crystal & space group & system & theory & remark & result & measured \\
\hline
BaCdCu$_4$O$_6$ & C2/m, monoclinic & - & r2SCAN meta-GGA & doubtful: the cell and its end members may not have kept one structure & energy of mixing from BaCu2O3 and CdCu2O3 in the Cmmm structure 39.88 meV/atom & - \\
YPtZnAl2 & I4mm & neutral H interstitial, 25-atom cell & r2SCAN meta-GGA & - & density of states within about 0.4 eV of the Fermi level 0.432 states/eV per atom & - \\
AgSnF$_6$ & P$\bar{1}$, triclinic & neutral F self-interstitial, 32-site supercell & r2SCAN meta-GGA & - & largest shift of a host atom 1.218 Å & - \\
Sc$_4$Pd$_2$AgIn & R$\bar{3}$m, rhombohedral & neutral Sc-on-In antisite defect, 32-site supercell & r2SCAN meta-GGA & doubtful: the result may have an error that comes from the set-up or the analysis & mean outward shift of the defect site's first shell of neighbours -0.048 Å & - \\
LaIrPtSi$_2$ (1 0 0) & P4/nmm, tetragonal & thickness t = 8.4 Å & vdW-DF-cx & - & density of states within about 0.2 eV of the Fermi level 0.597 states/eV per atom & - \\
Ti5Ge & Cmmm & (010) surface, 19.1 Å film & HSE06 hybrid DFT & - & work function 4.6 eV & - \\
Ti$_3$Se$_5$ & P$\bar{1}$, triclinic & substitutional I on the Se site (site 3 of 5), 1 in every 20 substituted & PET-OMat-S (machine-learned potential) & - & substitution energy 0.8 eV & - \\
Ag21Al2Sn & Immm & - & GFN1-xTB (tight binding) & doubtful: it includes the strain energy of another functional's geometry & energy of mixing from Ag7Al and Ag7Sn in the Fm-3m structure -20.71 meV/atom & - \\
FeSeO$_3$F & P2$_1$/c, monoclinic & neutral vacancy on the Se sublattice, 48-site supercell & r2SCAN meta-GGA & not the ground state & largest shift of a host atom 1.817 Å & - \\
Mg2Zn3Ga4 & Fmmm & (110) surface, 4.4 Å film & HISS & - & calculated band gap 0.0 eV & - \\
TiVMoCo & P4mm, tetragonal & - & r2SCAN meta-GGA & - & density of states within about 0.2 eV of the Fermi level 0.860 states/eV per atom; mean Fermi velocity 2.213 10⁵ m/s & - \\
YVN2 & P63/mmc & - & MACE-MPA-0 (machine-learned potential) & - & volume 11 Å³ per atom & - \\
MgLaSn & P6$_3$/mmc, hexagonal & substitutional As on the Sn site, 1 in every 12 substituted & DFT (PBEsol) & - & substitution energy -0.4 eV & - \\
Co$_3$Cu (11$\bar{2}$0) & R$\bar{3}$m, rhombohedral & thickness t = 3.7 Å & MEAM (force field) & - & surface energy 2.0 J/m² & - \\
ZrTiSn$_2$Te$_8$ & Cm, monoclinic & - & r²SCAN+rVV10 & - & mean distance from Ti to its 8 nearest neighbours 2.933 Å; mean distance from Zr to its 8 nearest neighbours 3.008 Å & - \\
LaCo2SiP & I4mm & (100) surface, 3.9 Å film & DFT (PBEsol) & - & work function 3.9 eV & - \\
NaIrS$_2$ (11$\bar{2}$0) & P$\bar{3}$m1, trigonal & thickness t = 3.6 Å & HSE06 hybrid DFT & - & calculated band gap 0.0 eV & - \\
Ti$_4$VBi$_2$ (1 0 0) & I4/mcm, tetragonal & thickness t = 10.4 Å & r2SCAN meta-GGA & - & work function 4.0 eV & - \\
Hf$_2$FeIr$_2$CoGa$_2$ & P$\bar{4}$m2, tetragonal & substitutional Al on the Ga site, 25% Al doping & OFR2 & - & density of states within about 0.4 eV of the Fermi level 0.288 states/eV per atom; spin polarisation near the Fermi level 23.05 %; net spin moment of the cell 1.935 μB; largest spin moment on one atom 1.138 μB & - \\
Zr$_6$MoRh (1 0 0) & I4/mmm, tetragonal & thickness t = 4.6 Å & HSE06 hybrid DFT & - & work function 3.8 eV & - \\
RuZn$_2$Si & - & (10$\bar{1}$0)-oriented film, ~10 Å thick, indexed on the ordered crystal's axes, outermost Ru replaced by Co & HSE06 hybrid DFT & - & work function 4.3 eV & - \\
Ge2SSe & Pmc21 & sheet, 1 layer & HSE06@PBE & - & calculated band gap 1.8 eV & bulk Ge2SSe (alloy, Pnma): band gap 1.28 eV (optical absorption) \\
Ti$_4$CSb$_2$ & - & (001)-oriented film, ~14 Å thick, indexed on the ordered crystal's axes, outermost Ti replaced by Sc & DFT (PBEsol) & - & mean distance to the nearest neighbour 2.314 Å; height between the outermost atoms 11.38 Å; distance from a replaced site to the nearest atom of the rest of the film 2.140 Å & - \\
NaTaN$_2$ & I$\bar{4}$2d, tetragonal & - & DFT (PBEsol) & - & bulk modulus 69 GPa & - \\
La$_2$PtGa (1 0 0) & P2$_1$/m, monoclinic & thickness t = 11.4 Å & r2SCAN meta-GGA & - & mean distance to the nearest neighbour 2.918 Å; distance between the film's outermost nuclei 9.477 Å; shortest distance between two atoms 2.765 Å & - \\
Mo2Rh2Pt5 & C2/m & (100) surface, 8.2 Å film & r²SCAN+SOC & - & density of states within about 0.2 eV of the Fermi level 0.910 states/eV per atom & - \\
ZnTiN$_2$ (zinc titanium nitride) & Pna2$_1$, orthorhombic & substitutional In on the Ti site, 1 in every 8 substituted & DFT (PBEsol) & - & substitution energy 5.5 eV & - \\
MgZnGa4O8 & R3m & neutral O vacancy (next to 3 Ga and 1 Mg), 28-atom cell, from the pure elements & r2SCAN meta-GGA & - & formation energy 5.2 eV & - \\
CrAlSe$_3$ & P2$_1$/m, monoclinic & 2D slab, layer count 1 & PBEsol+DMFT & - & largest lasting moment of a d shell in the paramagnet 3.247 μB; largest instantaneous moment of a d shell 3.442 μB & - \\
Sn$_2$Te$_3$ & Pnma, orthorhombic & - & vdW-DF3-opt2 & - & volume 32 Å³ per atom & - \\
Ba$_2$AgO$_3$ & Immm, orthorhombic & substitutional Cl on the O site (next to 2 Ag), 1 in every 15 substituted & r2SCAN meta-GGA & - & substitution energy 1.2 eV & - \\
B19 TiAu martensite & - & - & SCAN+rVV10 & - & density of states within about 0.2 eV of the Fermi level 0.753 states/eV per atom; mean Fermi velocity 3.505 10⁵ m/s; spin polarisation near the Fermi level 19.69 %; largest spin moment on one atom 0.824 μB & ordered moment 0.15 μB (for Ti, at 2 K, by neutron diffraction, on a polycrystal) \\